ScIn₇N₈ (space group No. 12) was studied in PET-OMat-S (machine-learned potential), where its bulk modulus equals 153 GPa.

Within PW91, SnPTe3 (space group P21/c) is found to have an average electron effective mass of 0.34 m0.

Within DFT-PBE, Ca₃VN₃ (space group No. 63) is found to have an atomic volume of 16.1 Å³/atom. In experiments on it, the volume is 16.02 Å³/atom (diffraction).

Within PET-OMat-S (machine-learned potential), Co₅Pt₃Ni₂ (space group No. 123) is found to have a lowest optical phonon frequency at Γ (imaginary shown as negative) of 52.37 1/cm.

Pb₂SSe (space group No. 12) (+3% biaxial strain in the (001) plane, other dimensions held) was studied in DFT-PBEsol (remark: doubtful: the gap is so narrow that the bands may be inverted), where its reciprocal of the direction-averaged inverse hole effective mass equals 0.133 m0.

Within DFT-PBE, delta-HfH₂ is found to have a mass density of 11.33 g/cm^3, a nearest-neighbor distance averaged over all atoms of 2.048 Å, a lattice parameter along the a axis of 4.730 Å and an average Hf-site bond length (8 nearest neighbors) of 2.048 Å. Measurements on HfH2 (tetragonal, I4/mmm) find a density of 11.4 g/cm³ (298 K).

Within DFT-r2SCAN, In3PSb2 (space group P3m1) is found to have an atomic volume of 31.9 Å³/atom.

A 2D sheet of MnI₂ was studied in DFT-PBE, where its valence band maximum below the vacuum level equals 5.28 eV.

Within MACE-MPA-0 (machine-learned potential), CoNi3B2 (space group C2) is found to have a formation energy per atom of -0.27 eV per atom.

In₂AlGaP₃As (space group No. 25) (at 1 GPa) was studied in DFT-PBE (remark: doubtful), where its ε∞ (isotropic average) equals 10.79 and its n_avg (long-wavelength limit, mean over directions) equals 3.285.

Within PET-OMat-S (machine-learned potential), cubic perovskite BaSnO₃ (+1.5% uniaxial strain along [110], other dimensions held) (remark: without LO-TO splitting) is found to have a highest-frequency Γ mode without LO–TO splitting of 562 1/cm. When BaSnO3 (cubic perovskite, Pm-3m) is measured, the highest zone-centre phonon is 723 cm⁻¹ (single crystal, LO3 mode, flux-grown, far-IR spectroscopy).

Zn₂SSe (space group No. 156) (-2.4% biaxial strain in the (0001) plane) was studied in DFT-r2SCAN, where its lattice parameter along the a axis equals 3.811 Å, its unit-cell edge length c equals 25.95 Å, its mass density equals 4.920 g/cm^3, its nearest-neighbor distance averaged over all atoms equals 2.352 Å, its shortest Se–neighbor distance in the first coordination shell equals 2.395 Å and its maximum distance from Se to its first-shell neighbors equals 2.445 Å.